Calculated properties

formula & space group & case & method & remark & result & observed \\
\hline
Ca$_{2}$Ir$_{2}$Ni (100) & Immm, orthorhombic & 4.3 Å film & PBEsol & doubtful: the average over energy may be far from the value at the Fermi level itself, and can even change the other way & density of states within about 0.2 eV of the Fermi energy 1.130 states/eV per atom & - \\
MnGaSn & - & (001) thin film, about 12 Å thick, with Zn for the outermost Sn & HSE06 & - & density of states within about 0.2 eV of the Fermi energy 0.332 states/eV per atom; max. atomic spin moment m$_{s}$ 3.632 μ_B & - \\
Y$_{2}$BiTe (11$\bar{2}$0) & R$\bar{3}$m, rhombohedral & 8.7 Å film & SG4 & - & density of states within about 0.2 eV of the Fermi energy 0.623 states/eV per atom & - \\
RuIr$_{2}$Co$_{2}$ (10$\bar{1}$1) & R$\bar{3}$m, rhombohedral & 9.1 Å film & r2SCAN & - & density of states within about 0.2 eV of the Fermi energy 1.110 states/eV per atom; degree of spin polarisation around E$_{F}$ -17.14 %; max. atomic spin moment m$_{s}$ 2.173 μ_B & - \\
VPdS$_{2}$ (11$\bar{2}$0) & P$\bar{6}$m2, hexagonal & 9.2 Å film & r2SCAN & - & density of states within about 0.2 eV of the Fermi energy 0.569 states/eV per atom & - \\
Au4Cu2Zn3 & C2/m & (010) surface, 3.8 Å film & LDA & doubtful & density of states within about 0.2 eV of the Fermi energy 0.335 states/eV per atom & - \\
NiHfAs$_{2}$ (100) & P4/nmm, tetragonal & 7.6 Å film & r2SCAN & - & density of states within about 0.2 eV of the Fermi energy 0.720 states/eV per atom & - \\
UAuSn & P63/mmc & - & r2SCAN & - & density of states within about 0.2 eV of the Fermi energy 0.819 states/eV per atom; degree of spin polarisation around E$_{F}$ 27.98 %; max. atomic spin moment m$_{s}$ 2.608 μ_B & UAuSn (alloy, P63/mmc): ordered moment = 1.1 μB (for U, neutron powder diffraction) \\
GdCuGe & P6$_{3}$/mmc, hexagonal & - & PBEsol+SOC & - & density of states within about 0.2 eV of the Fermi energy 0.281 states/eV per atom; max. atomic spin moment m$_{s}$ 6.758 μ_B; maximum magnitude of the site-projected orbital moment 0.046 μ_B & - \\
Y$_{6}$AuAg$_{5}$ (001) & P2/m, monoclinic & 22.8 Å film & HSE06 & - & density of states within about 0.2 eV of the Fermi energy 0.554 states/eV per atom & - \\
Mn$_{4}$Al$_{3}$ & I4/mmm, tetragonal & - & PBEsol & - & density of states within about 0.2 eV of the Fermi energy 0.732 states/eV per atom; G$_{Hill}$ 120.4 GPa; Hill-averaged Young's modulus 298.2 GPa; elastic tensor component C$_{11}$ 311.3 GPa; elastic tensor component C$_{12}$ 143.7 GPa; elastic tensor component C$_{13}$ 146.6 GPa & - \\
HfZrTa$_{2}$Si$_{2}$ (100) & I4mm, tetragonal & 5.7 Å film & r2SCAN & - & density of states within about 0.2 eV of the Fermi energy 1.036 states/eV per atom & - \\